MnNi5P (P4/mmm, #123) | DFT (r2SCAN) | magnetization M 0.64 μB per atom
Zr2Ge (I4/mcm, #140) | r²SCAN+rVV10 | magnetization M 0.00 μB per atom
CaP3 (C2/m, #12) | r²SCAN+rVV10 | elongation of the equilibrium morphology 1.09 | flatness of the equilibrium crystal shape 1.218 | fractional area of the dominant set of symmetry-equivalent faces on the Wulff polyhedron 34 % | mean specific surface energy of the Wulff polyhedron 0.83 J m⁻² | E_form (5 nm NP) -0.630 eV/atom | ECS sphericity 0.92
double perovskite Sr2NiUO6 | r²SCAN+U | shear modulus 53 GPa | modulus of elasticity 140 GPa
Sr8Y3BiCu8Nb4O32 (P1, #1) | r²SCAN+U | magnetization M 0.00 μB per atom
laitakarite (Bi4Se3) | r²SCAN+rVV10 | volume per atom 30.6 A^3/atom [expt.: volume 30.08 Å³/atom (diffraction)]
cubic ZnSe | DFT (r2SCAN) | E_form -0.85 eV/atom [expt.: formation enthalpy -163 kJ/mol, or -0.8447 eV/atom (298 K)]
O3-NaScO2 (R-3m, #166), neutral oxygen vacancy, at the O-rich extreme | DFT (r2SCAN) | E_form 7.20 eV
CuGaSeS (I2_12_12_1, #24) | hybrid DFT (HSE06) | theoretical Eg^dir 1.79 eV [expt.: CuGaSeS (I-42d): band gap 2.08 eV (experimental value quoted from Samanta)]
Ga27As26N (F-43m, #216) | hybrid DFT (HSE06) | E_form -0.42 eV/atom
FeNi2B (Pnma, #62) | DFT (r2SCAN) | ΔE for the lowest-energy site swap of two unlike atoms 0.19 eV
In2TeSe2 (I4_1md, #109) | r²SCAN+rVV10 | bulk modulus 18 GPa
MgZn15Ge16As8P24 (P1, #1), (112) surface plane | DFT (r2SCAN) | surface energy γ 0.82 J m⁻²
LaP7 (P2_1/c, #14), (10-2) surface plane | r²SCAN+rVV10 | surface energy γ 0.91 J m⁻²
cubic Laves phase PrPt2, (111) surface plane | DFT (r2SCAN) | surface energy γ 1.49 J m⁻²
CaSiF6 (R-3, #148) | r²SCAN+rVV10 | bulk modulus 23 GPa
CeCr2B6 (Immm, #71) | DFT (r2SCAN) | E_form -0.58 eV/atom
CaIn2O4 (Fd-3m, #227) | the study of doping limits (r²SCAN, against HSE06's band edges) | n-type doping limit (E_CBM − EF) -0.35 eV | Fermi-level limit for hole doping, measured upward from the top of the valence band 1.99 eV
Ca3Pd4Bi8 (Pbam, #55), magnesium in an interstitial position | r²SCAN+rVV10 | binding energy (BE) of one additional Mg atom -0.57 eV | voltage for inserting one magnesium atom -0.28 V | ΔV on adding one Mg atom 30.3 Å³ | change in total cell magnetisation on addition of one magnesium atom 0.00 μ_B
Sc2O3 (R-3c, #167), interstitial oxygen | DFT (r2SCAN) | binding energy (BE) of one additional O atom -1.31 eV | ΔV on adding one O atom 5.1 Å³ | change in total cell magnetisation on addition of one oxygen atom 0.00 μ_B
calcite-type InBO3 (R-3c) | r²SCAN, quasi-harmonic to first order | direction-averaged linear expansion coefficient αL(300 K) computed with the r2SCAN functional 4.9 ppm/°C | average linear thermal expansion coefficient from 300 to 1000 K calculated with r2SCAN 6.2 ppm/°C | thermodynamic Gruneisen parameter γth at T = 300 K from the r2SCAN meta-GGA 0.96 | r2SCAN thermal pressure coefficient at 300 K 2.40 MPa/K | αa (300 K, r2SCAN) 1.2 ppm/°C | r2SCAN lattice thermal expansion coefficient (1/b)(db/dT) at 300 K 1.2 ppm/°C
TiRe (Pm-3m) | DFT (r2SCAN) | bulk modulus 241 GPa
arsenopyrite-type FeAsSe | r²SCANh | volume per atom 15.5 A^3/atom
Hf3Ni2Si3 (Cmcm), (010) surface, no spin | DFT (LDA) | work function φ 3.73 eV
perovskite SrBiO3, cobalt in an interstitial position | DFT (r2SCAN) | binding energy (BE) of one additional Co atom -1.07 eV | ΔV on adding one Co atom 30.7 Å³ | change in total cell magnetisation on addition of one cobalt atom 3 μ_B
BaPt2Zn9 (I4_1/amd, #141) | DFT (r2SCAN) | E_form -0.42 eV/atom
HgBeTe2 (I-42d, #122) | r²SCAN+rVV10 | density 6.94 g/cc | decomposition energy (negative if stable) 13 meV atom⁻¹ | atomization energy per atom 2.69 eV/atom
Ag8Al7NbO16 (P-3m1, #164) | DFT (r2SCAN) | E_form -2.07 eV/atom
InIrO4 (Cmmm) | DFT (PBEsol) | highest magnetic moment on any atom 0.46 μ_B | magnetization 0.00 T | absolute value of the spin polarization at EF 0.00 % | energetic preference for ferromagnetism over the lowest-lying alternative ordering -33 meV per magnetic atom
La3Ru2Sn3 (Cmcm, #63) | DFT (r2SCAN) | magnetization M 0.00 μB per atom
Cs12Pb11HgBr24Cl12 (C2/m) | HSEsol | theoretical bandgap 3.23 eV
GaAl2P3 (Cc, #9), (010) surface plane | r²SCAN+rVV10 | VBM depth below vacuum 5.87 eV